Calculated properties

With r²SCAN, we obtain for Nb₄V₂Re₂H (space group Imm2) (non-spin-polarized) an E_form of -0.17 eV atom⁻¹.

With r²SCAN, we obtain for La₁₆FeIr₇O₄₈ (space group P-1) an E_form of -2.49 eV atom⁻¹.

Calculations on NdSb5O12 (space group R-3m) with r²SCAN yield a bulk modulus K of 99 GPa.

With r2SCAN+rVV10, we obtain for the (10-14) surface plane of PtRuP₈F₂₄ (space group R3m) a surface energy σ of 0.11 J/m^2.

Calculations on wurtzite GaN (space group P63mc) with r²SCAN yield a volume of 11.4 Å³ per atom. In the lab, it shows a volume of 11.52 Å³/atom (diffraction).

Calculations on a C interstitial in LuNi₄Sn (space group F-43m) with r²SCAN yield an E_bind (single C interstitial) of -1.20 eV, a volume change on inserting one C atom of 14.6 Å^3 and a M_tot(host cell + one C atom) − M_tot(host cell) of 1.46 μ_B.

Calculations on Ta₂O₅ (space group C2/m) with r²SCAN yield a density ρ of 8.04 g/cm³, an energy relative to competing phases of 41 meV per atom and an atomization energy per atom of 7.35 eV atom⁻¹. When Ta2O5 (phase not stated) is measured, the density is 8.2 g/cm³ (given as specific gravity) and the cohesive energy is 7.16 eV per atom (atomization enthalpy at 298 K, from measured heats, thermochemical cycle).

Calculations on ordered MgSn₀.₅Ge₀.₅N₂ (space group Pmn2₁) with r2SCAN+rVV10 yield an E_form of -0.66 eV atom⁻¹.

Calculations on Al2TiO5 (space group P-1) with r²SCAN yield a bulk modulus K of 228 GPa.

Calculations on MnCr₂O₈ (space group P-3) with r2SCAN+U+rVV10 yield a volume of 12.9 Å³ per atom.

With GGA-PBEsol, we obtain for the (10-12) surface plane of AlTa₃N₄ (space group P6₃/mmc) a surface energy σ of 2.83 J/m^2.

Calculations on the (010) surface plane of HfZr₃Si₅Se (space group Cmcm) with r²SCAN yield a workfunction of 4.92 eV.

With HSE06+D3, we obtain for Ca₃Cd₇(OH)₁₀Cl₁₀ (space group P2₁/m) a theoretical E_g of 4.83 eV.

Calculations on CoNiPt (space group P2/m) with r²SCAN yield a volume of 12.5 Å³ per atom.

Calculations on K3Nb6O16 (space group C2/m) with r²SCAN yield a total magnetic moment per atom of 0.00 μB per atom.

With HSE, we obtain for ordered Hf₀.₅Ti₀.₅O₂ (space group C2/c) a theoretical E_g of 4.82 eV. Experiment gives Hf0.5Ti0.5O2 (orthorhombic, Pbcn) an optical gap of 3.42 eV (nanostructure, nanocrystalline sputtered film, allowed indirect transition, optical transmission).

Calculations on PaPt3 (space group Pm-3m) with r²SCAN yield a density ρ of 18.74 g/cm³, an energy relative to competing phases of 175 meV per atom, an atomization energy per atom of 6.73 eV atom⁻¹ and a total DOS at the Fermi energy of 1.45 per eV per atom.

Calculations on the (10-10) surface plane of Cu₂SiO₃ (space group P6₃/mmc) with r²SCAN yield a workfunction of 5.70 eV.

Calculations on MnPdTeO₆ (space group P-31c) with HSE yield a theoretical E_g of 2.68 eV.

Calculations on Hf6Zr2N (space group Fm-3m) with r²SCAN yield a density ρ of 11.51 g/cm³, an energy relative to competing phases of 97 meV per atom, an atomization energy per atom of 6.42 eV atom⁻¹ and a total DOS at the Fermi energy of 0.95 per eV per atom.

Calculations on In₂Se₅ (space group C2/m) with r2SCAN+rVV10 yield a theoretical E_g of 1.06 eV.

With r2SCAN+rVV10, we obtain for La₃AgSiSe₇ (space group P6₃) a bulk modulus K of 59 GPa.

Calculations on ScIrO₄ (space group P2₁/c) with r2SCAN+rVV10 yield a density ρ of 7.53 g/cm³, an energy relative to competing phases of 29 meV per atom and an atomization energy per atom of 5.97 eV atom⁻¹.

Calculations on Mg₈MoCd₇GaSn₁₅As₃₂ (space group P1) with r2SCAN+rVV10 yield a bulk modulus K of 57 GPa.

With r²SCAN, we obtain for Ti2Co2Ga10H (space group I4mm) a density ρ of 7.14 g/cm³, an atomization energy per atom of 3.53 eV atom⁻¹ and a total DOS at the Fermi energy of 0.325 per eV per atom.

With r²SCAN, we obtain for CaLaCu4 (space group C2/m) a density ρ of 6.29 g/cm³, an energy relative to competing phases of 16 meV per atom, an atomization energy per atom of 3.74 eV atom⁻¹ and a total DOS at the Fermi energy of 0.60 per eV per atom.

With r2SCAN+rVV10, we obtain for the (11-4) surface plane of (N₂O)(SO₂F₂)₃ (space group P1) a surface energy σ of 0.12 J/m^2.

Calculations on Sr₄As₂O (space group I4/mmm) with HSE06 with spin-orbit coupling yield a minimum direct gap minus fundamental gap from HSE06 with spin-orbit coupling of 0.06 eV and a HSE06 band gap reduction due to spin-orbit coupling of 0.08 eV.

With r²SCAN, we obtain for the (11-2) surface plane of Ag₂SiS₃ (space group P2₁/c) a surface energy σ of 0.33 J/m^2.

Calculations on the (103) surface plane of HoGa₂ (space group Imma) with r²SCAN yield a surface energy σ of 1.07 J/m^2.

With r²SCAN, we obtain for Ca3Zn3Te2O12 (space group Ia-3d) a r2SCAN-calculated ε_inf of 3.63.

With HSE, we obtain for Hg₈Cd₇PdO₁₆ (space group P-1) a volume of 16.5 Å³ per atom.